DFT results

Compound & Space group & Theory & Result & measured \\
\hline
NbVF8 & Cmmm & r²SCAN+U & crystal density 3.92 g cm⁻³; decomposition energy ΔE_d (compound minus competing phases) 100 meV per atom & - \\
Cu3O4 & Pm-3n & PBE & cell volume per atom 10.8 Å^3/atom & - \\
CaIr4Ga4 & I4/mmm & r²SCAN & bulk modulus K 157 GPa & - \\
Co3Al2Si2 & Cmmm & r²SCAN & rigidity modulus 119 GPa; Young's modulus 296 GPa & - \\
NaLi3(SO4)2 & P1 & HSE06 & cell volume per atom 12.9 Å^3/atom & - \\
CsBaMg3P3 & P4/nmm & LAK & E_f -0.93 eV/atom & - \\
HgWO4 & C2/c & r²SCAN & bulk modulus K 80 GPa & bulk modulus = 72.7 GPa (powder, high-pressure X-ray diffraction to 16 GPa) \\
KHCO3 & P-1 & r²SCAN+rVV10 & crystal density 2.28 g cm⁻³; decomposition energy ΔE_d (compound minus competing phases) -61 meV per atom; crystal binding energy relative to isolated atoms 4.92 eV/atom & - \\